First-principles data

crystal & space group & system & observed & method & remark & result \\
\hline
monoclinic BiSb3Se3Te3 & Pm & nanosheet, 1-layer slab & - & HSE06@PBE & doubtful & electron affinity χ 4.1 eV \\
Li2SnGeN2O2 & Pc & - & - & GGA-PBEsol & - & average volume per atom 12 Å³ per atom \\
rhombohedral potassium yttrium tetrafluoride (KYF4) & R-3m & (11-20) surface plane, 10.1 Å thick layer & - & PBE0 & - & ionisation energy 9.5 eV \\
wurtzite aluminium phosphide & P63mc & Pb on the Al site, 1/18 substitution & undoped AlP (zincblende, F-43m): band gap 2.41 eV (300 K, indirect) & optB86b-vdW+U & - & computed max. energy gap near EF 0.868 eV; computed HOMO-LUMO gap 0.000 eV \\
2H-silicon carbide & - & (11-20) surface plane, 4.6 Å thick hydrogen-passivated film & - & HSE06@PBE & - & ionisation energy 6.2 eV \\
Mg6SeS5 & P31m & - & - & GLLB-SC & - & computed energy band gap 6.0 eV \\
CuNiTe2 & - & (10-10) thin film, ca. 7 Å thick, outermost tellurium exchanged for selenium & - & LDA & - & near-Fermi-level density of states (DOS, window half-width ≈ 0.2 eV) 0.811 states/eV per atom \\
orthorhombic Na3Ag2Cl5 & Immm & neutral Ag vacancy defect, relative to the pure elements, supercell of 30 atoms & - & MACE-MPA-0 (machine-learned potential) & - & defect formation energy 0.4 eV \\
monoclinic AgAl4 & C2/m & (100) surface plane, 4.1 Å thick layer & - & LDA & - & WF 3.9 eV \\
trigonal CaMn2Sb2 & P-3m1 & neutral Ca-on-Sb antisite, biaxial ε∥ = -2.4%, (0001) plane in the ordered lattice's basis, cell size 30 atoms, μi at pure-element values & - & GGA-PBEsol & - & defect formation energy 3.5 eV \\
tetragonal silver(I,III) oxide (AgO) & P42/mmc & (101) surface plane, 8.3 Å thick layer & - & GGA-PBEsol & - & surface energy per unit area 0.6 J/m² \\
orthorhombic Hf2NiCu & Amm2 & (010) surface plane, 6.4 Å thick layer & - & optB88-vdW & - & near-Fermi-level density of states (DOS, window half-width ≈ 0.2 eV) 1.026 states/eV per atom \\
tetragonal TiWO4 & P-421m & (100) surface plane, 9.6 Å thick layer & - & GGA-PBE & - & electronic DOS g(EF) 0.367 states/eV per atom \\
rhombohedral Ti5CN4 & R-3m & neutral N vacancy defect (site 2 of 2), relative to the pure elements, supercell of 40 atoms & - & GGA-PBE & doubtful: it includes the strain energy of another functional's geometry & defect formation energy 2.9 eV \\
Ba2CuO3 & Immm & (010) surface, 8.2 Å film & - & GGA-PBEsol & - & surface energy per unit area 0.7 J/m² \\
GeSi5N8 & I-4 & neutral Li interstitial, 28-atom cell & - & GGA-PBE & - & computed max. energy gap near EF 2.916 eV; computed HOMO-LUMO gap 0.000 eV \\
HfSiO4 & P63mc & (10-10) surface, 5.1 Å film & - & GGA-PBE & - & surface energy per unit area 0.4 J/m² \\
orthorhombic Cs2PbSnI5Cl & Pmmm & - & - & GGA-PBEsol & - & CBM effective mass 0.15 m0 \\
orthorhombic GaAl2PAs2 & Imm2 & (010) surface plane, 12.0 Å thick layer & - & GLLB-SC & - & computed Eg (direct) 2.631 eV \\
cubic ordered Sn0.5Ge0.5 & F-43m & (110) surface plane, 10.8 Å thick hydrogen-passivated film & - & PET-OMat-S (machine-learned potential) & - & excess energy per unit surface area vs. the bulk and free H2 molecules 0.343 J/m² \\
MgHgZnTe3 & Imm2 & (100) surface, 8.9 Å film & - & MACE-MPA-0 (machine-learned potential) & - & surface energy per unit area 0.2 J/m² \\
AlAs & I-4m2 & neutral As vacancy, under +1.5% of biaxial strain in the (001) plane, 32-atom cell, As-rich & - & LDA & doubtful: it includes the strain energy of another functional's geometry & defect formation energy 4.6 eV \\
tetragonal LaPd2Sb2 & P4/nmm & (100) surface plane, 9.4 Å thick layer & bulk LaPd2Sb2 (P4/nmm): band gap 0 eV (a metal, no gap) & r²SCAN+rVV10 & - & computed energy band gap 0.0 eV \\
tetragonal SnPbO2 & P4/nmm & nanosheet, 1-layer slab & - & HSE06@PBE & doubtful & electron affinity χ 1.6 eV \\
ilmenite-type LN & - & (0001) surface plane, 18.9 Å thick layer & - & HSE06@PBE & - & ionisation energy 7.9 eV \\
orthorhombic tantala (Ta2O5) & Cmmm & (010) surface plane, 6.6 Å thick layer & - & GGA-PBE & - & ionisation energy 5.6 eV \\
rhombohedral AgAl & R-3m & (11-20) surface plane, 8.9 Å thick layer & - & optB88-vdW & - & WF 4.6 eV \\
tetragonal AlNO4 & I-4 & (100) surface plane, 4.6 Å thick layer & - & GGA-PBE & - & ionisation energy 7.7 eV \\
L12 Ni3Pd & Pm-3m & (111) surface, 8.4 Å film & - & LDA & - & near-Fermi-level density of states (DOS, window half-width ≈ 0.2 eV) 1.947 states/eV per atom; spin polarisation in the vicinity of the Fermi level -80.19 %; maximum atom-resolved spin moment 0.687 Bohr magnetons \\
orthorhombic AlInGa4N6 & Cmm2 & - & - & rVV10 & - & density ρ 6.004 g/cm3; mean distance to the closest neighbouring atom 1.961 Å; c 5.241 Å; avg. distance from In to its 3 NNs 2.115 Å \\
hexagonal KZnP & P63/mmc & neutral K vacancy defect, -1% biaxial strain in the (0001) plane, 24-atom supercell & - & GGA-PBE & - & mean outward relaxation of the nearest neighbours around the defect 0.002 Å; maximum host-atom displacement Δr_max 0.073 Å \\
germanium monoselenide (GeSe) & - & Cu on the Ge site in a sheet, 1/16 substitution & - & r²SCAN+rVV10 & doubtful: it includes the strain energy of another functional's geometry & substitution energy E_sub 0.6 eV \\